First-principles data

compound, symmetry, system, theory, volume per atom [Å^3/atom], measured
B2 TiRu, -, -, SCAN, 14.3, volume = 14.47 Å³/atom (diffraction)
Cd4HgZnSe6, No. 156, -, Stillinger-Weber (force field), 26.8, -
Ta6NiAl, No. 200, -, PET-OMat-S (machine-learned potential), 17.0, -
In2B2P3As, P3m1, -, vdW-DF-cx, 18.0, -
Y3InN2, No. 194, -, r2SCAN, 18.9, -
CuTlTe2, No. 115, -, BEEF-vdW, 33.8, -
BaPb, No. 194, -, vdW-DF-C09, 43.2, -
MgK2SnS4, P-42m, -, OFR2, 29.2, -
Sc2GeO4, Fd-3m, -, HSE06, 13.2, -
Bi2Sb2STe5, No. 160, uniaxial strain ε = -1% along [11-20], PET-OMat-S+D3(BJ) (machine-learned potential), 31.3, -
IrSeBr, No. 59, at p = 3 GPa, HSE06+D3(BJ), 20.7, -
Pb6Si3C, No. 119, -, r2SCAN, 28.3, -
Rh5TlAl4, No. 123, -, HSE03, 14.0, -
scheelite-type PbWO4, -, -, MACE-MPA-0 (machine-learned potential), 15.9, "volume = 14.81 Å³/atom (290 K, diffraction)"
Sc3VRu4, No. 166, -, r2SCAN, 15.5, -
NaFeP, No. 129, at p = 1.5 GPa, MACE-MPA-0 (machine-learned potential), 15.7, -